DFT results

compound, space group, system, theory, result, experimental value
CdZn₃Mg₂O₆, Cm, -, DFT-r2SCAN, density 5.021 g/cm³; mean distance to the nearest neighbour 1.980 Å; lattice constant a 17.07 Å; lattice constant b 3.268 Å; lattice constant c 5.696 Å; β of the conventional cell 109.4 °, -
SnGeSi₁₀, Pm, -, DFT-PBEsol, energy of mixing from GeSi5 and SnSi5 in the Pm structure 4.474 meV/atom, -
GaAlN2, P3m1, "Mg substituting for Al, 1 in 9", HSE06+D3(BJ), calculated widest gap near the Fermi level 3.959 eV; calculated gap between filled and empty levels 0.000 eV, -
corundum-type In₂S₃, -, -, DFT-PBE, volume 22.9 Å³ per atom, volume 21.83 Å³/atom (diffraction)